## orthorhombic LiFeO₃ (100) surface (Pnna), 9.5 Å film
r²SCAN results
remark: not the ground state
largest single-site spin moment (m_max): 2.246 μ_B

## K2MnCl4Br2 (I4/mmm), (101) surface, 22.6 Å film
vdW-DF2 results
largest single-site spin moment (m_max): 2.827 μ_B

## mcbirneyite (copper(II) orthovanadate)
r²SCAN results
largest single-site spin moment (m_max): 0.687 μ_B

## orthorhombic ordered Ba₀.₂₅Sr₀.₇₅S (Cmmm), P replacing S (next to 1 Ba and 5 Sr), 1 in 16
vdW-DF2 results
remark: doubtful: differences from other cells or methods may come from unequal k-meshes, smearings or other settings
largest single-site spin moment (m_max): 0.320 μ_B

## Fe2PVO7, (010) film, about 8 Å thick ({11-20} on the underlying hexagonal axes)
PBEsol results
largest single-site spin moment (m_max): 3.373 μ_B

## rhombohedral CsReF₆ (112̄0) surface (R3̄), 4.0 Å film
PBEsol results
largest single-site spin moment (m_max): 1.051 μ_B

## orthorhombic hafnium(IV) oxide (Pca2₁), W replacing Hf, 1 in 8
r²SCAN results
remark: doubtful
largest single-site spin moment (m_max): 1.102 μ_B

## orthorhombic FeGeOSe (Pca2₁)
BEEF-vdW results
remark: not the ground state
largest single-site spin moment (m_max): 3.456 μ_B

## rhombohedral lanthanum cobalt manganese oxide (112̄0) surface, 5.5 Å film
r²SCAN results
largest single-site spin moment (m_max): 3.203 μ_B

## tetragonal HfNbNi₂Si₄ (P4mm)
r²SCAN results
remark: doubtful
largest single-site spin moment (m_max): 0.435 μ_B

## orthorhombic plutonium(III) bromide (Cmcm), 2D form, 1 layer
rVV10 results
largest single-site spin moment (m_max): 4.808 μ_B

## cubic Ni₇Zn (Fm3̄m)
HISS results
remark: doubtful: the cells may be in different spin or electronic states, so their differences needn't come from the stated change
largest single-site spin moment (m_max): 1.036 μ_B

## NpTe (Fm-3m), (110) surface, 8.6 Å film
HSE12s results
largest single-site spin moment (m_max): 4.011 μ_B

## NbCr₂Se₆, 2D form
HSE06 results
largest single-site spin moment (m_max): 2.902 μ_B

## tetragonal Cs₄RhO₄ (100) surface (I4/m), 8.6 Å film
PBEsol results
remark: not the ground state
largest single-site spin moment (m_max): 1.329 μ_B

## Sr2ScRuO6 (R-3)
r²SCAN results
remark: not the ground state
largest single-site spin moment (m_max): 1.766 μ_B
experiment: Sr2ScRuO6 (P21/c): ordered moment 1.97 μB (for Ru, 3 K, neutron powder diffraction)

## Mg4Ac8Ni4O23N (P4mm)
r2SCAN+rVV10 results
largest single-site spin moment (m_max): 0.612 μ_B

## triclinic Cu₃Nb₂O₈ (001) surface (P1̄), 17.3 Å film
r²SCAN results
remark: not the ground state
largest single-site spin moment (m_max): 0.682 μ_B

## Fe6Co5Ni (P-3m1), (10-10) surface, 6.9 Å film
r²SCAN results
remark: doubtful: the result may have an error that comes from the set-up or the analysis
largest single-site spin moment (m_max): 3.272 μ_B

## monoclinic Ca₄SmB₃O₁₀ (Cm)
mBEEF results
largest single-site spin moment (m_max): 4.984 μ_B

## orthorhombic SrLa₂O₄ (Cmcm), Ba replacing La, 12.5% Ba
PBEsol+D3 results
remark: doubtful: the cells may differ in a second way, such as a distortion that only some of them made, so their differences needn't come from the stated change
largest single-site spin moment (m_max): 0.193 μ_B

## rhombohedral Bi₂InFeO₆ (R3)
LAK results
largest single-site spin moment (m_max): 4.129 μ_B

## tetragonal cadmium iron oxide (I4₁/amd)
MS-B86bl results
largest single-site spin moment (m_max): 4.041 μ_B

## cubic Rb₂ReI₆ (111) surface (Fm3̄m), 19.4 Å film
HSE12 results
remark: not the ground state
largest single-site spin moment (m_max): 2.468 μ_B

## cubic Cs₂TlRuF₆ (110) surface (Fm3̄m), 6.5 Å film
r2SCAN+D3(BJ)-ATM results
largest single-site spin moment (m_max): 0.698 μ_B

## Hf3MnIr2 (P4/mmm), (110) surface, 4.6 Å film
PBEsol+SOC results
largest single-site spin moment (m_max): 2.638 μ_B
maximum on-site orbital magnetic moment (absolute value): 0.018 μ_B

## Cs2NiPdC4N4Br2 (I4/mmm)
LDA results
largest single-site spin moment (m_max): 1.444 μ_B

## Ni5O8 (C2/m), (100) surface, 13.5 Å film
r2SCAN+rVV10 results
remark: not the ground state
largest single-site spin moment (m_max): 1.560 μ_B

## trigonal SrMoF₆ (P312)
PBEsol results
largest single-site spin moment (m_max): 1.235 μ_B

## tetragonal MgV₂O₄ (I4₁/amd)
HSE12s results
remark: not the ground state
largest single-site spin moment (m_max): 1.694 μ_B
experiment: ordered moment 0.7 μB (for V, neutron diffraction)

## monoclinic Hf₂Zr₂VSe₁₀ (C2/m), 2D form, 2 layers
HSE06+D3(BJ) results
largest single-site spin moment (m_max): 1.212 μ_B

## MnAgIn2Se4 (I-42m)
HSE06 results
largest single-site spin moment (m_max): 4.448 μ_B